When NaBiS2 (space group R-3m) is calculated with PBE+D3(BJ), the volume is 23.2 Å³ per atom. We ran r²SCAN+D3(BJ) on Bi2OSeCl2 (space group P-4m2) (constrained to the Bi2OSCl2 lattice) and found that its calculated band gap is 1.19 eV. When CoIr2NiSi4 (space group Pm) (at 12 GPa) is calculated with PBE, the volume is 12.5 Å³ per atom. When PdAuSn8 (space group C222) is calculated with PBEsol (remark: doubtful), the density of states within about 0.2 eV of the Fermi level is 0.421 states/eV per atom. We ran PBEsol on RhNiCu (space group P3m1) (constrained to the CoNiCu lattice) and found that its net moment is 0.29 μB per atom. We ran PBE on a sheet of MnNiP2S6 (-2% uniaxial strain along a shortest lattice vector) and found that its electron affinity is 5.09 eV. When Mg5HgO6 (space group C2/m) is calculated with r2SCAN (remark: doubtful: it includes the strain energy of another functional's geometry), the energy of formation is -2.47 eV per atom. We ran rSCAN on TiO2 (space group P3_121) (-1% axial strain in the [0001] direction) and found that its mean electron mass is 1.22 electron masses. In experiments on unstrained TiO2 (anatase, I41/amd), the electron mass is 1 m_e (single crystal). When Ni3Fe5 (space group Cmm2) (at 12 GPa) is calculated with r2SCAN, the net moment is 1.88 μB per atom. Experiment gives Fe0.625Ni0.375 (alloy) at ambient pressure a saturation moment per atom of 1.914 μB (2 K, mean moment, mainly fcc). We ran PET-OMat-S (machine-learned potential) on spinel FeIn2S4 (+3.6% [001] uniaxial strain, lateral dimensions fixed) and found that its energy relative to the unstrained cell is 7.839 meV/atom and its uniaxial stress, positive in tension is 3.056 GPa. When CrMnAs2 (space group Pmc2_1) is calculated with MACE-MPA-0 (machine-learned potential), the lowest optical phonon at the zone centre (negative if imaginary) is 114.4 cm⁻¹. When TaMn2 (space group P63/mmc) is calculated with PBEsol, the volume is 12.7 Å³ per atom. Experimentally, TaMn2 (P63/mmc) has a volume of 13.26 Å³/atom (diffraction). We ran PBE on Er3SmFe8As8 (space group P4/mmm) and found that its lattice constant a is 3.970 Å and its lattice constant c is 20.07 Å. We ran PET-MAD-S 1.6 (machine-learned potential) on Ag2S (space group Cmcm) and found that its volume is 20.3 Å³ per atom. In experiments on Ag2S (P21/c), the volume is 18.95 Å³/atom (diffraction). We ran PBEsol on rock-salt LaSe (space group Fm-3m) and found that its volume is 27.3 Å³ per atom. Experimentally, it has a volume of 27.82 Å³/atom (diffraction). When Ag5PS4Cl2 (space group Amm2) ((010) plane strained biaxially by +0.8%) is calculated with GLLB-SC, the hole mass (harmonic mean over directions) is 1.320 m_e. When Cu3In2AlO6 (space group C2/m) is calculated with PBE (remark: doubtful), the hole mass (harmonic mean over directions) is 3.590 m_e. When ordered Ta1.5Nb1.5Sb (space group Pmm2) is calculated with r2SCAN (remark: doubtful: it includes the strain energy of another functional's geometry), the energy of formation is -0.26 eV per atom. We ran PBEsol on GdB6 (space group Pm-3m) (remark: doubtful) and found that its density of states within about 0.2 eV of the Fermi level is 0.257 states/eV per atom and its spin polarisation near the Fermi level is -65.22 %. We ran PBEsol on FeNiB2 (space group Imma) ((001) plane strained biaxially by +4.5%, remaining dimensions unchanged) and found that its density of states within about 0.2 eV of the Fermi level is 0.473 states/eV per atom, its spin polarisation near the Fermi level is -51.21 %, its largest spin moment on one atom is 0.947 μB, its energy relative to the unstrained cell is 57.75 meV/atom and its mean in-plane stress, positive in tension is 23.88 GPa. We ran PBE on Y2GeO5 (space group C2/c) ((100) plane strained biaxially by +2.4%, remaining dimensions unchanged) and found that its calculated band gap is 4.22 eV. When PbMgSe2 (space group P-6m2) is calculated with rVV10 (remark: doubtful), the density of states within about 0.2 eV of the Fermi level is 0.289 states/eV per atom. When ordered Hf0.75Zr0.25O2 (space group P-4m2) ((110) plane strained biaxially by +3%, remaining dimensions unchanged) is calculated with PBE, the calculated band gap is 4.21 eV. We ran PBEsol on BiSe (space group Fm-3m) (remark: doubtful: it includes the strain energy of another functional's geometry) and found that its energy relative to the P-3m1 structure is 133.8 meV/atom.